Computed values

| crystal | symmetry | system | theory | remark | result | observed |
|---|---|---|---|---|---|---|
| ZrTeSe2S2 | No. 2 | - | HSE06+D3(BJ) | - | calculated smallest direct gap 1.140 eV | - |
| CrBa2SbO6 | No. 225 | +0.75% biaxial strain in the (111) plane | HSE06 | - | largest spin moment on one atom 2.631 μB; energy relative to the unstrained cell 1.626 meV/atom; mean in-plane stress, positive in tension 2.642 GPa | - |
| ZrSiCSn | P3m1 | - | MACE-MPA-0 (machine-learned potential) | - | volume 19.0 Å³ per atom | - |
| orthorhombic lanthanum scandium oxide | - | - | HSE06 | - | calculated smallest direct gap 5.847 eV | band gap 6.0 eV (onset of optical conductivity) |
| AlB2-type hafnium diboride | No. 191 | +0.75% biaxial strain in the (10-10) plane | r2SCAN | without LO-TO splitting | highest zone-center phonon 818 cm⁻¹ | - |
| BiK2CsF6 | No. 146 | at 1.5 GPa | PBEsol | - | static dielectric constant 6.3 | - |
| Mn2Au3 | No. 139 | - | r2SCAN | not the ground state | magnetic moment 1.72 μB per atom | - |
| Zn4RuMn | No. 123 | - | PBEsol | - | density of states within about 0.2 eV of the Fermi level 0.619 states/eV per atom; spin polarisation near the Fermi level -17.45 %; shear modulus (Hill average) 51.01 GPa; Young's modulus (Hill average) 135.3 GPa; elastic constant C11 168.6 GPa; elastic constant C12 110.4 GPa | - |
| hexagonal FeGe | P6/mmm | - | PBEsol | - | lowest optical phonon at the zone centre (negative if imaginary) 126.9 cm⁻¹ | - |
| B2 AlIr | - | -2.25% uniaxial strain along [001], other dimensions held | r2SCAN | - | density of states within about 0.2 eV of the Fermi level 0.276 states/eV per atom; mean Fermi velocity 3.500 10⁵ m/s; energy relative to the unstrained cell 9.153 meV/atom; uniaxial stress, positive in tension -10.22 GPa | - |
| K2Pd3Se4 | Fmmm | - | HSE06 | - | formation energy -0.89 eV per atom | - |
| NbNaSe3 | No. 148 | - | PBEsol | without LO-TO splitting | highest zone-center phonon 268 cm⁻¹ | - |
| Rh2CuGa | Fm-3m | - | PET-OMAD-S (machine-learned potential) | - | shear modulus (Hill average) 78.78 GPa; Young's modulus (Hill average) 208.8 GPa; elastic constant C11 258.4 GPa; elastic constant C12 170.0 GPa; elastic constant C44 116.0 GPa; Poisson's ratio (Hill average) 0.326 | - |
| CdHgZn2S4 | Cm | +1.5% uniaxial strain along [010] | r2SCAN | - | energy relative to the unstrained cell 1.000 meV/atom; uniaxial stress, positive in tension 0.948 GPa | - |
| ordered Mg0.5Zn1.5Cu | No. 65 | - | r2SCAN+SOC | - | density of states within about 0.4 eV of the Fermi level 0.274 states/eV per atom | - |
| Ga2Al2N3P | Cmm2 | - | PBEsol | without LO-TO splitting | highest zone-center phonon 597 cm⁻¹ | - |
| H4SnP2F2 | C2/m | - | HSE06+D3(BJ) | - | lowest optical phonon at the zone centre (negative if imaginary) 70.25 cm⁻¹ | - |
| PbSnGe2 | No. 26 | -1.6% biaxial strain in the (001) plane | r2SCAN+rVV10 | - | density of states within about 0.2 eV of the Fermi level 0.076 states/eV per atom; energy relative to the unstrained cell 5.788 meV/atom; mean in-plane stress, positive in tension -1.969 GPa | - |
| CuLiP2 | No. 12 | - | sX-LDA | - | calculated band gap 0.31 eV | - |
| Al2In2N3Sb | No. 25 | - | r2SCAN+rVV10+SOC | - | density of states within about 0.2 eV of the Fermi level 0.166 states/eV per atom | - |
| PtRu | No. 123 | +4.5% shear strain between [100] and [001] | vdW-DF-cx | - | lowest optical phonon at the zone centre (negative if imaginary) 141.9 cm⁻¹ | - |
| Al2InN3 | No. 164 | +1.6% uniaxial strain along [11-20], other dimensions held | HSE12 | - | calculated band gap 4.04 eV | - |
| HgBaSe2 | No. 38 | - | PBEsol | doubtful | static dielectric constant 15.0 | - |
| Sc2Te2Se | No. 9 | +1.5% shear strain between [010] and [001] | evGW0@r2SCAN | - | calculated band gap 1.68 eV | - |